{"compound": "LaEu₄O₅", "space_group": "I4/mmm", "method": "r2SCAN meta-GGA", "formation energy [eV/atom]": -3.03}
{"compound": "Cu₃AlSe₄", "space_group": "I4̄2m", "system": "elements: metals", "method": "r2SCAN meta-GGA", "minimum anti-site pair energy [eV]": 0.05}
{"compound": "CoAs₂O₆", "space_group": "P3̄1m", "method": "r2SCAN+U", "theoretical density [g/cm3]": 5.66, "energy relative to the most stable decomposition products [meV atom⁻¹]": -58}
{"compound": "TlAuO2", "space_group": "R-3m", "method": "DFT (PBEsol)", "volume [A^3/atom]": 16.2}
{"compound": "Al₁₆Sb₁₅AsO₄₈", "space_group": "R3", "method": "optB86b-vdW", "theoretical density [g/cm3]": 4.59, "energy relative to the most stable decomposition products [meV atom⁻¹]": 13}
{"compound": "Ca₃Pd₄P₄", "space_group": "Pmmm", "method": "r2SCAN meta-GGA", "volume [A^3/atom]": 18.2}
{"compound": "ordered Mg₀.₅Zn₀.₅O", "space_group": "P3m1", "system": "point defect Lu(Mg)", "method": "a hydrogen-like model (on r2SCAN's band mass)", "remark": "a hydrogen-like estimate", "donor level below the CBM (HSE06) [eV]": 0.08, "HSE06-calculated depth ΔE of the deepest defect level from the closer of Ec and Ev [eV]": 0.08}
{"compound": "Mg₃MnTe₄", "space_group": "P4̄m2", "method": "r2SCAN meta-GGA", "bulk modulus B [GPa]": 38}
{"compound": "Nb₃O", "space_group": "R3̄c", "system": "(101̄4) surface plane", "method": "r2SCAN meta-GGA", "r2SCAN molecular adsorption energy of CH₄ [eV]": -0.21}
{"compound": "Sr₂Ni₉Sn", "space_group": "Cmmm", "method": "r2SCAN meta-GGA", "bulk modulus B [GPa]": 121}
{"compound": "CaZnF₄", "space_group": "I4₁/a", "experiment": "highest zone-centre phonon 474 cm⁻¹ (scheelite, single crystal, 300 K, Raman scattering)", "method": "r2SCAN meta-GGA", "phonon frequency ω of the strongest Raman-active mode with ω > 50 cm⁻¹ [cm-1]": 478, "Raman scattering efficiency of the strongest peak above 50 cm⁻¹ [10⁻⁹ per cm and steradian]": 11.5, "differential Raman cross-section per unit volume summed over all non-LO lines above 50 cm⁻¹ [10⁻⁹ per cm and steradian]": 43.2, "area fraction of the strongest peak in the Raman spectrum [%]": 27, "maximum phonon frequency ω_max at the Gamma point (no NAC) [cm-1]": 478}
{"compound": "Y2NiIr3", "space_group": "R-3m", "system": "(01-12) surface, no spin", "method": "r2SCAN meta-GGA", "specific surface energy [J m-2]": 1.94}
{"compound": "CuMg₃₁O₃₂", "space_group": "P4/mmm", "method": "r2SCAN0", "volume [A^3/atom]": 9.1}
{"compound": "Nb48FeSi15", "space_group": "P1", "method": "r2SCAN meta-GGA", "calculated bandgap [eV]": 0.00}
{"compound": "wurtzite ZnSe", "space_group": "P63mc", "system": "(11-20) surface", "experiment": "ZnSe (F-43m): surface energy 0.6 J/m² ((110) face, fracture energy, fracture experiments)", "method": "r2SCAN meta-GGA", "specific surface energy [J m-2]": 0.37}
{"compound": "B2 RhIn", "system": "elements: metals", "method": "r2SCAN meta-GGA", "minimum anti-site pair energy [eV]": 3.42}